CuCoP2O7 (C2), at 8 GPa / MACE-MPA-0 (machine-learned potential) / average volume per atom: 10.6 Å3/atom [experiment: CuCoP2O7 (P1) at ambient pressure: volume 10.79 Å³/atom (293 K, diffraction)]
ScBi3Sb2Te9 (P3m1) / r2SCAN+D3(BJ) / harmonic mean of the directional hole effective masses: 0.209 m_e
Ga2Sb2Se3Te3 (P2/m) / HSE06+D3(BJ) / electronic DOS in a window of about ±0.2 eV centered on the Fermi energy: 0.298 states/eV per atom
Hf2FeCo6 (C2/m), +1% biaxial strain in the (010) plane / r2SCAN meta-GGA / electronic DOS in a window of about ±0.2 eV centered on the Fermi energy: 0.915 states/eV per atom / spin polarization near the Fermi level: -54.26 % / maximum site-projected spin moment: 2.522 μ_B
C20H14S2 (P21/c) / HSE06+D3 / calculated minimum direct band gap: 1.867 eV
Pb3SSe2 (P-3m1), +1.5% biaxial strain in the (0001) plane / PBEsol0 / calculated minimum direct band gap: 1.238 eV
anatase titanium dioxide, -1% uniaxial strain along [100] / HSE06 hybrid DFT / lattice parameter c: 9.658 Å / density ρ: 3.911 g/cm^3 / nearest-neighbor distance averaged over all atoms: 1.920 Å / shortest bond length from O to its first coordination sphere: 1.914 Å / maximum distance from O to its first-shell neighbors: 1.997 Å / mean transverse normal strain: 0.397 % [experiment: unstrained TiO2 (anatase, I41/amd): c = 9.51 Å (bulk), density 3.9 g/cm³]
Cu2HgTiS4 (I-42m) / MS1 / calculated energy gap: 0.42 eV
Pt8Cu3AgGa4 (Immm), at 10 GPa / LDA (VWN) / electronic DOS in a window of about ±0.4 eV centered on the Fermi energy: 0.252 states/eV per atom
LiBi2NbO6 (R3), R3 order with 67% unlike pairs / DFT (PBEsol) (remark: doubtful: a label or description may not fit the structure that was computed) / strong-absorption onset (α = 10 μm⁻¹): 2.863 eV / optical reflectivity at a wavelength of 589 nm: 23.85 % / optical constant n at 589 nm: 2.909 / extinction coefficient κ (λ = 589 nm): 0.000 / optical constant n at 193 nm: 1.912 / extinction coefficient κ (λ = 193 nm): 1.775
Sr2Ca2Sn3GeN4 (Pm) / HSE06 hybrid DFT / average volume per atom: 19.1 Å3/atom
C3H9ClSi (P21/m), at 2 GPa / TM / calculated minimum direct band gap: 6.269 eV
Ir3Ge (Fm-3m) / RPA@PBEsol (remark: doubtful: it includes the strain energy of another functional's geometry) / formation energy from the elements: 0.38 eV per atom
B4BiAsSb2 (Amm2), -0.8% biaxial strain in the (001) plane / HSE06 hybrid DFT / maximum distance from As to its first-shell neighbors: 2.185 Å / out-of-plane strain normal to (001): 0.461 %
In5GaAl2Sb8 (Cm), +2% biaxial strain in the (001) plane / PET-OMat-S (machine-learned potential) / strain energy per atom: 1.328 meV per atom / mean in-plane stress (negative in compression): 1.267 GPa
BaAg2As2 (I4/mmm) / MS-B86bl / electronic DOS in a window of about ±0.2 eV centered on the Fermi energy: 0.378 states/eV per atom
LuCoGa5 (P4/mmm), +0.8% uniaxial strain along [110] / MACE-MPA-0 (machine-learned potential) / average volume per atom: 17.0 Å3/atom
BaLi2GeSSe3 (P1) / SevenNet-l3i5+D3(BJ) (machine-learned potential) / formation energy from the elements: -1.23 eV per atom
mercury(II) cyanamide (R-3m) / HSE06 hybrid DFT / calculated energy gap: 1.76 eV
K2NaNF6 (Fm-3m) / DFT (PBEsol) / formation energy from the elements: -1.62 eV per atom
Sr2AgO2I (R-3m) / SevenNet-l3i5+D3(BJ) (machine-learned potential) (remark: without LO-TO splitting) / ω_max(Γ): 514 1/cm
TiPtSi2 (Pmmm) / DFT (PBEsol) / shear sound speed (polycrystalline): 1.961 km s⁻¹ / θ_D from elastic constants: 275.1 K
nitrogen (Immm), at 4.5 GPa / r2SCANh / strong-absorption onset (α = 10 μm⁻¹): 8.832 eV / optical reflectivity at a wavelength of 589 nm: 4.417 % / optical constant n at 589 nm: 1.532 / extinction coefficient κ (λ = 589 nm): 0.000 / optical constant n at 193 nm: 1.671 / extinction coefficient κ (λ = 193 nm): 0.000 [experiment: N2 (solid) at ambient pressure: refractive index 1.22 (4 K)]
PdPtTi2 (Pm) / MACE-MPA-0 (machine-learned potential) (remark: doubtful) / formation energy from the elements: -0.75 eV per atom
ferric phosphate (I41/a), at 6 GPa / PET-OMat-S (machine-learned potential) / average volume per atom: 9.1 Å3/atom [experiment: FePO4 (P3121) at ambient pressure: volume 13.73 Å³/atom (diffraction)]
Ba3SrPd4Te4 (C2), -0.75% biaxial strain in the (010) plane / DFT (PBEsol) (remark: doubtful: the gap is so narrow that the bands may be inverted) / harmonic mean of the directional hole effective masses: 0.400 m_e
NaBi2S3F (P21/m) / r2SCAN meta-GGA / strong-absorption onset (α = 10 μm⁻¹): 2.608 eV / optical reflectivity at a wavelength of 589 nm: 29.90 % / optical constant n at 589 nm: 3.413 / extinction coefficient κ (λ = 589 nm): 0.010 / optical constant n at 193 nm: 1.078 / extinction coefficient κ (λ = 193 nm): 1.839
Ti4NbMo5 (P4/mmm) / DFT (PBEsol) / average volume per atom: 15.5 Å3/atom
TaRu4Ge3 (I4/mmm) / DFT-LDA (remark: doubtful: it includes the strain energy of another functional's geometry) / formation energy from the elements: -0.28 eV per atom
Rb2CuAuCl2Br4 (I4/mmm), at 0.5 GPa / evGW0@PBEsol / calculated energy gap: 1.04 eV
NiAg (Pmma), spins ferromagnetic / r2SCAN meta-GGA / electronic DOS in a window of about ±0.4 eV centered on the Fermi energy: 0.970 states/eV per atom / spin polarization near the Fermi level: -61.48 % / maximum site-projected spin moment: 0.533 μ_B
iron rhodium (Pmma) / DFT-LDA (remark: not the ground state) / magnetization M: 0.75 μ_B/atom [experiment: FeRh (CsCl-type, Pm-3m): saturation moment per atom 1.85 μB (polycrystal, 52.0 at.% Rh; high-temperature ferromagnetic phase, extrapolated to 0 K, magnetization)]